DFT results

zinc-blende GaN in F-43m by DFT-PBE → static dielectric constant 11 [expt.: static permittivity = 9.3 (zincblende)]
Hf1 N5 Nb2 V2 in I4mm by SevenNet-l3i5 (machine-learned potential) → volume per atom 11 Å³ per atom
RbFeCl3 in P63/mmc, +1% biaxial strain in the (0001) plane by HSEsol → maximum local spin moment 3.637 Bohr magnetons [expt.: unstrained RbFeCl3 (P63/mmc): ordered moment = 2 μB (for Fe, 1.6 K, neutron powder diffraction)]
Ge1 Si7 in P-43m, (001) in-plane biaxial strain of -0.75% by DFT-PBEsol → lowest optical phonon frequency at Γ (imaginary shown as negative) 107.8 1/cm
PdNi7Si8 in Cm by PW91 (remark: doubtful: it includes the strain energy of another functional's geometry) → heat of formation -0.5 eV atom⁻¹
Ge1 N4 Si1 Zn2 in Pc, biaxially strained by +3% in the (010) plane, cell otherwise fixed by revPBE+D3(BJ) → electron band mass 0.24 m0
Al2 Nb1 O8 Ta1 in Cm, (001) in-plane biaxial strain of -3% by DFT-r2SCAN (remark: doubtful) → electron band mass 3.48 m0
Ca1 Cu1 P1 in P6$_3$/mmc, -3% [0001] uniaxial strain by DFT-r2SCAN → average strain perpendicular to the loading direction 0.499 %
AgC12 in P6/mmm by rev-vdW-DF2 → density of electronic states g(E) within roughly 0.4 eV on either side of the Fermi level 0.078 states/eV per atom
rock salt indium monoarsenide in Fm-3m, -0.8% [110] uniaxial strain by WC → calculated band gap 0.0 eV [expt.: unstrained InAs (phase not stated): band gap = 0.36 eV (typical value)]
KCdSb in P4/nmm by DFT-PBEsol (remark: without LO-TO splitting) → highest-frequency Γ mode without LO–TO splitting 144 1/cm
Co1 Cu1 H4 O4 in P-1, +1.6% [100] uniaxial strain by rVV10 → maximum local spin moment 2.540 Bohr magnetons, strain-induced change in total energy 0.411 meV per atom, uniaxial stress (tension positive) 1.058 GPa
chalcopyrite cadmium tin diarsenide in I-42d by DFT-PBEsol → Voigt–Reuss–Hill shear modulus 23.80 GPa, E$_{VRH}$ 62.37 GPa, elastic stiffness constant C$_{11}$ 75.33 GPa, elastic stiffness constant C$_{12}$ 44.93 GPa, elastic stiffness constant C$_{13}$ 44.76 GPa, elastic stiffness constant C$_{33}$ 74.18 GPa [expt.: Young's modulus = 75 GPa]
Ga1 Zr1 in Pnma by revTPSS → density of electronic states g(E) within roughly 0.2 eV on either side of the Fermi level 0.544 states/eV per atom
GST-124, ultrathin sheet, cell parameters taken from SnSb$_2$Te$_4$ by DFT-HSE06 (remark: doubtful: the step to a band edge, which was taken from another method's bands, may not hold here) → ionization energy 5.2 eV
Na1 P1 Zn1 in P4/nmm by GW (G₀W₀@PBE) → calculated smallest valence-to-conduction band gap at the same k-point 1.656 eV
cesium titanium(IV) chloride in Fm-3m by DFT-PBEsol → unit-cell parameter a 10.18 Å, calculated density 3.317 g/cc, mean nearest-neighbour distance 2.621 Å, min. Cl–1NN distance 2.340 Å, first-shell Cl bond distance (max.) 2.340 Å [expt.: a = 10.24 Å, density = 3.28 g/cm³ (298 K)]
thiogallate-type cadmium aluminum sulfide, (110) in-plane biaxial strain of +2% by revPBE → calculated band gap 2.5 eV [expt.: unstrained CdAl2S4 (I-4): band gap = 3.82 eV (single crystal, 295 K, transmittance and reflectance)]
Au1 Cu1 La2 Se4 in Pma2, (001) in-plane biaxial strain of -1.2% by DFT-PBEsol → volume per atom 23 Å³ per atom
Bi1 K1 O2 in R-3m by DFT-PBEsol → electron band mass 0.34 m0
CdZn3S2Se2 in R3m by DFT-PBEsol → volume per atom 22 Å³ per atom
N6 Nb2 Ta1 V3 in Pm by DFT-PBEsol → min. Nb–1NN distance 2.104 Å, first-shell Nb bond distance (max.) 2.224 Å
Cs2CuAlI6 in P4/mmm by revPBE → density of electronic states g(E) within roughly 0.2 eV on either side of the Fermi level 0.140 states/eV per atom
cubic RbCdF3 in Pm-3m, +1.5% shear strain between [001] and [110] by PBE+SOC → strain-induced change in total energy 0.269 meV per atom, stress in shear 0.294 GPa